{"compound": "chromium aluminium carbide MAX phase", "method": "PBEsol", "cell length a [Å]": 2.812, "unit cell dimension c [Å]": 12.598, "experimental value": "a = 2.86, c = 12.82 Å (H phase)"}
{"compound": "7M-calcium pyrotantalate", "method": "r2SCAN+D4", "cell length a [Å]": 12.694, "cell parameter along the b axis [Å]": 7.363, "unit cell dimension c [Å]": 42.423, "angle β between lattice vectors a and c [degrees]": 95.69}
{"compound": "B4C (tetraboron carbide)", "space_group": "Cm, #8", "method": "LDA", "formation energy per atom [eV/atom]": -0.11, "experimental value": "B4C (R-3m): formation enthalpy -71 kJ/mol (298 K)"}
{"compound": "portlandite (hydrated lime)", "method": "vdW-DF-cx, Reuss's bound, as under hydrostatic pressure", "K0 [GPa]": 34, "experimental value": "bulk modulus 31.6 GPa (single crystal, Brillouin scattering)"}
{"compound": "Cs5P5Se12", "space_group": "P-4, #81", "method": "B3LYP", "V/N [A^3/atom]": 39.1, "experimental value": "volume 33.46 Å³/atom (292 K, diffraction)"}
{"compound": "antifluorite Be2B", "space_group": "Fm-3m", "method": "HSEsol", "K0 [GPa]": 153, "experimental value": "bulk modulus 126 GPa (ceramic, ultrasonic velocity)"}
{"compound": "KTaO3 (potassium tantalum oxide)", "space_group": "Pm-3m, #221", "method": "SCAN", "formation energy per atom [eV/atom]": -2.92, "experimental value": "formation enthalpy -1408 kJ/mol (perovskite, powder, calorimetry)"}
{"compound": "NaVSi2O6", "space_group": "C2/c", "method": "PBE+D3", "formation energy per atom [eV/atom]": -2.56}
{"compound": "MgCr2O4", "space_group": "Fd-3m", "method": "MS2", "cell length a [Å]": 8.328, "experimental value": "a = 8.333 Å (picrochromite, spinel, 299 K, X-ray diffraction)"}
{"compound": "zinc-blende ZnS", "space_group": "F-43m", "method": "SCAN", "C33 [GPa]": 114, "C44 [GPa]": 50.2, "C66 [GPa]": 50.2, "experimental value": "C44 45 GPa (cubic, single crystal, 298 K, adiabatic)"}
{"compound": "GdRh2Si2", "space_group": "I4/mmm", "method": "r2SCAN0", "spin magnetic moment μS on the gadolinium atom [μB]": 7.20}
{"compound": "yellow indium monochloride", "method": "PET-OMATPES (a learned potential that was trained on r2SCAN), at its own relaxed structure and not DFT's", "formation energy per atom [eV/atom]": -0.97, "experimental value": "formation enthalpy -44.5 kcal/mol (298 K)"}
{"compound": "MnGeP2", "space_group": "I-42d", "system": "on the r2SCAN structure", "method": "r2SCAN with its own U and V", "spin magnetic moment μS on the manganese atom [μB]": 4.31}
{"compound": "CuHgSe2O6", "space_group": "P21/c, #14", "method": "r²SCAN", "cohesive energy E_coh [eV/atom]": 3.38}
{"compound": "Ni2In-type GaPtMn", "method": "optB86b-vdW", "V/N [A^3/atom]": 14.7, "experimental value": "volume 15.08 Å³/atom (diffraction)"}
{"compound": "demicheleite-(I) (bismuth sulfide iodide)", "space_group": "Pnma, #62", "method": "r2SCAN+rVV10", "V/N [A^3/atom]": 30.9, "experimental value": "volume 29.62 Å³/atom (diffraction)"}
{"compound": "D022 VNi3", "space_group": "I4/mmm", "method": "r²SCAN", "V/N [A^3/atom]": 10.9, "experimental value": "volume 11.31 Å³/atom (diffraction)"}
{"compound": "FePS3 (iron thiophosphate)", "space_group": "C2/m, #12", "system": "r2SCAN+rVV10 optimized structure", "method": "LC-ωPBE", "calculated energy band gap [eV]": 7.71}
{"compound": "EuF2", "space_group": "Fm-3m", "method": "optB86b-vdW", "remark": "the same as its TO mode, since it is a metal in this method", "ωLO(Γ) [1/cm]": 175, "experimental value": "zone-centre LO phonon 347 cm⁻¹ (fluorite, 298 K)"}
{"compound": "KInSe2", "space_group": "C2/c", "method": "r2SCANh", "cell length a [Å]": 11.523, "cell parameter along the b axis [Å]": 11.524, "unit cell dimension c [Å]": 15.662, "angle β between lattice vectors a and c [degrees]": 99.72}
{"compound": "L21-AlTiNi2", "method": "HSE06", "V/N [A^3/atom]": 12.5}
{"compound": "cubic zirconium monocarbide", "method": "LDA", "G (polycrystalline average) [GPa]": 177, "E_iso [GPa]": 428, "polycrystalline Poisson's ratio ν": 0.212, "C11 [GPa]": 523, "C12 [GPa]": 110, "C13 [GPa]": 110, "experimental value": "shear modulus 170 GPa (cubic, polycrystal, 293 K), Young's modulus 400 GPa (B1), Poisson's ratio 0.196, C11 470 GPa (rock salt (B1)), C12 98.7 GPa (cubic, single crystal, 298 K)"}
{"compound": "B2 IrZr", "method": "r2SCAN0", "cell length a [Å]": 3.295, "experimental value": "a = 3.318 Å (B2)"}
{"compound": "Ni2SiO4", "space_group": "Fd-3m", "method": "optB86b-vdW", "V/N [A^3/atom]": 9.4, "experimental value": "volume 9.30 Å³/atom (296 K, diffraction)"}
{"compound": "natrotantite (Ta4Na2O11)", "method": "RPBE", "cell length a [Å]": 6.317, "unit cell dimension c [Å]": 37.172, "experimental value": "a = 6.198 Å (natrotantite)"}
{"compound": "K2WO4", "space_group": "C2/m", "method": "rVV10", "formation energy per atom [eV/atom]": -2.37, "experimental value": "formation enthalpy -1510.3 kJ/mol, or -2.2362 eV/atom"}
{"compound": "alpha-lithia", "method": "HSEsol", "V/N [A^3/atom]": 7.8, "experimental value": "volume 8.19 Å³/atom (diffraction)"}
{"compound": "CuCaP2O7", "space_group": "P21/c, #14", "method": "BLYP", "spin magnetic moment μS on the copper atom [μB]": 0.64}
{"compound": "SrFe12O19", "space_group": "P63/mmc", "method": "r²SCAN", "net magnetic moment μ [μB per atom]": 0.62, "experimental value": "saturation moment per atom 0.631 μB (M-type hexagonal ferrite, low temperature)"}
{"compound": "Ni2MnIn intermetallic", "space_group": "Fm-3m, #225", "method": "RPBE", "net magnetic moment μ [μB per atom]": 1.09, "experimental value": "saturation moment per atom 1.11 μB (L2_1)"}
{"compound": "Ta2Rb3AsS11", "space_group": "Cc, #9", "method": "PBE+D3", "cell length a [Å]": 14.454, "cell parameter along the b axis [Å]": 12.804, "unit cell dimension c [Å]": 9.526, "angle β between lattice vectors a and c [degrees]": 98.98}
{"compound": "orthorhombic diruthenium trisilicide", "method": "rVV10", "formation energy per atom [eV/atom]": -0.48}